Q: What does HSE give for tetragonal Li2LaGaS4 [I-42m, #121]?
A: The mean atomic volume is 19.9 A^3/atom.

Task: estimate the r2SCANh result for Ga4Al2P4S3 [Cmc21].
Answer: mean atomic volume 21.1 A^3/atom

Task: estimate the r2SCANh result for triclinic Cs2LuGaO4 [P1, #1].
Answer: mean atomic volume 21.8 A^3/atom

Q: What does r²SCAN give for hexagonal ScPtIn [P-62m, #189]?
A: The mean atomic volume is 19.4 A^3/atom.

Task: estimate the r²SCAN result for Ta2VWSe6 [P6322].
Answer: mean atomic volume 20.1 A^3/atom

Task: estimate the r2SCAN+rVV10 result for Hg3ZnAu8O16 [P-4].
Answer: mean atomic volume 12.7 A^3/atom

Task: estimate the r²SCAN result for cubic LiAg2Sb [Fm-3m, #225].
Answer: mean atomic volume 19.0 A^3/atom

Task: estimate the r2SCAN+rVV10 result for BeIn2S4 [Fd-3m].
Answer: mean atomic volume 19.6 A^3/atom

As measured, GaSe (P63mc) has a volume of 24.41 Å³/atom (diffraction).
Task: estimate the r2SCAN+rVV10 result for δ-GaSe [P63mc, #186].
Answer: mean atomic volume 24.6 A^3/atom

Task: estimate the r²SCAN result for Sr3Ca2ZrIr [P4/nmm].
Answer: mean atomic volume 40.7 A^3/atom

Task: estimate the r²SCAN result for rhombohedral Mg2AlB4O [R-3m, #166].
Answer: mean atomic volume 9.0 A^3/atom

As measured, NbSbF10 (P-1) has a volume of 15.69 Å³/atom (diffraction).
Q: What does r2SCAN+rVV10 give for triclinic NbSbF10 [P-1, #2]?
A: The mean atomic volume is 14.2 A^3/atom.

Q: What does r2SCAN+U give for monoclinic CaFeSbO5 [C2/c, #15]?
A: The mean atomic volume is 13.1 A^3/atom.

In experiments on GeSe (Pnma), the volume is 22.91 Å³/atom (diffraction).
Task: estimate the r2SCAN+rVV10 result for gamma-GeSe [P63mc].
Answer: mean atomic volume 23.7 A^3/atom

Measurements on AgInO2 (R-3m) find a volume of 14.63 Å³/atom (diffraction).
Task: estimate the r²SCAN result for delafossite AgInO2 [R-3m].
Answer: mean atomic volume 14.8 A^3/atom

Task: estimate the r2SCAN+rVV10 result for TlAlSe2 [I4/mcm].
Answer: mean atomic volume 25.9 A^3/atom

Q: What does r2SCAN+rVV10 give for tetragonal Os3O8Br2 [I4/mmm, #139]?
A: The mean atomic volume is 15.9 A^3/atom.

Q: What does r2SCAN+U give for orthorhombic Ba2UO5 [Pnma, #62]?
A: The mean atomic volume is 17.6 A^3/atom.

Task: estimate the r²SCAN result for orthorhombic Cu2SiSe2S [Cmc21, #36].
Answer: mean atomic volume 19.5 A^3/atom

Q: What does r²SCAN give for orthorhombic YSbSe3 [Pnma, #62]?
A: The mean atomic volume is 26.8 A^3/atom.

Task: estimate the r²SCAN result for tetragonal LiBa2GaP2S [I-4m2, #119].
Answer: mean atomic volume 23.3 A^3/atom

Task: estimate the r2SCAN+U result for monoclinic Cs3CuO3 [P21/c, #14].
Answer: mean atomic volume 22.6 A^3/atom

As measured, LaSiO2N (P63/mcm) has a volume of 14.73 Å³/atom (diffraction).
Q: What does HSE give for tetragonal LaSiO2N [P4/mmm, #123]?
A: The mean atomic volume is 10.2 A^3/atom.

Task: estimate the r²SCAN result for trigonal Ti4BCS2 [P-3m1, #164].
Answer: mean atomic volume 12.9 A^3/atom

Q: What does r²SCAN give for trigonal AlGe2Si2As [P3m1, #156]?
A: The mean atomic volume is 21.9 A^3/atom.

Q: What does r²SCAN give for trigonal KHf2Pt2BiSb2 [P3m1, #156]?
A: The mean atomic volume is 26.7 A^3/atom.

In experiments on CaTiO3 (Pnma), the volume is 11.18 Å³/atom (diffraction).
Q: What does r²SCAN give for rhombohedral CaTiO3 [R3c, #161]?
A: The mean atomic volume is 11.3 A^3/atom.

Task: estimate the r²SCAN result for orthorhombic MgV2S4 [Pnnm, #58].
Answer: mean atomic volume 17.1 A^3/atom

Q: What does r²SCAN give for cubic Mo6RuGe [Pm-3, #200]?
A: The mean atomic volume is 15.2 A^3/atom.

Task: estimate the r2SCAN+rVV10 result for AgCdSbSe4 [I-4].
Answer: mean atomic volume 27.2 A^3/atom

Task: estimate the r²SCAN result for triclinic Dy4Mg2ZrSiO12 [P-1, #2].
Answer: mean atomic volume 11.3 A^3/atom

Q: What does r²SCAN give for orthorhombic Co13Ga3 [Amm2, #38]?
A: The mean atomic volume is 11.3 A^3/atom.